| crystal | space group | case | functional | remark | atomic volume [Å³/atom] | observed |
|---|---|---|---|---|---|---|
| He | Pm-3n | - | HSE06+D3 | doubtful: two programs disagree under rVV10 | 36.2 | - |
| kesterite AZTS | - | - | DFT-HSE06 | - | 23.3 | - |
| ZnCd5S2Te4 | No. 156 | - | PET-MAD-S 1.6 (machine-learned potential) | - | 30.6 | - |
| MnRu3Ga2 | P-3m1 | - | SevenNet-0 (machine-learned potential) | - | 13.7 | - |
| InYTe2 | No. 160 | - | DFT-HSE06 | - | 34.5 | - |
| TaPt | No. 63 | under biaxial strain of -3% in the (010) plane | DFT-HSE06 | - | 16.0 | - |
| HRhS2 | No. 31 | under biaxial strain of -1% in the (010) plane | r2SCAN+D3(BJ) | - | 15.5 | - |
| δ-AuSn | P63/mmc | -0.5% uniaxial strain along [0001] | DFT-PBEsol | - | 22.5 | unstrained AuSn (P63/mmc): volume = 22.35 Å³/atom (diffraction) |
| TiGeSi | No. 15 | - | optB88-vdW | - | 15.4 | - |
| AlAsO4 | Cmcm | - | DFT (LDA) | - | 10.1 | AlAsO4 (P3121): volume = 13.63 Å³/atom (293 K, diffraction) |
| galena (lead sulphide) | No. 225 | - | DFT (LDA) | - | 25.0 | volume = 26.06 Å³/atom (250 K, diffraction) |
| silver aluminum disulfide (AgAlS2) | No. 156 | - | PET-MAD-S 1.6 (machine-learned potential) | - | 18.4 | volume = 18.14 Å³/atom (diffraction) |
| chalcopyrite cadmium tin diarsenide | - | - | PET-OMAD-S (machine-learned potential) | - | 28.0 | - |
| Mg2CoSn | No. 194 | +1% [11-20] uniaxial strain | DFT-HSE06 | - | 17.9 | - |
| CsAgAlF6 | C2 | - | DFT-PBEsol | - | 18.4 | CsAgAlF6 (Pnma): volume = 15.37 Å³/atom (diffraction) |
| NaLiSe | No. 216 | - | DFT-HSE06 | - | 22.3 | - |
| zinc-blende germanium carbide | - | - | PET-MAD-S 1.6 (machine-learned potential) | - | 11.9 | - |
| MgTiPtZn | F-43m | - | r2SCAN+SOC | - | 15.5 | - |
| NiCu3Ga2 | No. 164 | - | PET-OMat-S (machine-learned potential) | - | 13.0 | - |
| Ti4Cr | No. 87 | under biaxial strain of -1.5% in the (001) plane | DFT-r2SCAN | - | 15.7 | - |
| FeB-type HfSi | Pnma | at 7.5 GPa | DFT-PBEsol | - | 16.0 | HfSi (Pnma) at ambient pressure: volume = 16.97 Å³/atom (diffraction) |
| karelianite (vanadium trioxide) | - | - | DFT-PBEsol | - | 9.4 | volume = 9.91 Å³/atom (diffraction) |
| Fr6H2BrCl3 | No. 8 | - | DFT-PBEsol | - | 40.9 | - |
| BaMgO2 | P4/nmm | at 16 GPa | DFT-HSE06 | - | 13.3 | - |